{"compound": "Be₃HgTe₄", "space_group": "P4̄3m", "system": "under biaxial strain of +1.5% in the (110) plane", "method": "r²SCAN", "remark": "doubtful", "mean high-frequency relative permittivity": 8.156, "mean long-wavelength refractive index": 2.856}
{"compound": "HfTi₂GeO₈", "space_group": "Cmm2", "method": "HSE06", "computed lowest direct band-gap energy E_dir [eV]": 3.291}
{"compound": "NaGaH₄", "space_group": "F4̄3m", "method": "PBEsol+D3(BJ)", "reciprocal of the direction-averaged inverse hole effective mass [m_0]": 0.651}
{"compound": "CaTi₂Pt₃", "space_group": "P4/mmm", "method": "HSE06", "mean atomic volume [Å³/atom]": 17.7}
{"compound": "CsLuO₂", "space_group": "P6₃/mmc", "system": "lattice fixed to that of RbLuO₂", "method": "TASK", "computed energy band gap [eV]": 3.94}
{"compound": "CsSnTe3", "space_group": "P-1", "method": "HSE06", "computed energy band gap [eV]": 1.25}
{"compound": "LiScPtSn", "space_group": "F4̄3m", "system": "under biaxial strain of +1% in the (001) plane", "method": "TPSS", "computed energy band gap [eV]": 0.70}
{"compound": "ordered CdSe₀.₈Te₀.₂", "space_group": "R3̄m", "method": "PET-MAD-S 1.6 (machine-learned potential)", "mean atomic volume [Å³/atom]": 23.9}
{"compound": "HfIn₅Pt₄", "space_group": "C2/m", "method": "PBEsol", "ρ [g/cm^3]": 12.78, "average nearest-neighbour interatomic distance [Å]": 2.723, "a-axis lattice constant [Å]": 13.57, "unit cell dimension b [Å]": 4.547, "unit-cell edge length c [Å]": 7.937, "cell angle beta (conventional cell) [degrees]": 125.6}
{"compound": "Ba₂V₃O₉", "space_group": "P2₁", "system": "under biaxial strain of +1% in the (001) plane", "method": "HSE12", "mean atomic volume [Å³/atom]": 15.2, "expt.": "unstrained Ba2V3O9 (P21): volume = 14.70 Å³/atom (diffraction)"}
{"compound": "wurtz-stannite MgCu₂SiSe₄", "method": "LDA", "computed energy band gap [eV]": 0.77}
{"compound": "CsAg2Bi", "space_group": "Pmmn", "method": "LDA", "mean atomic volume [Å³/atom]": 31.6}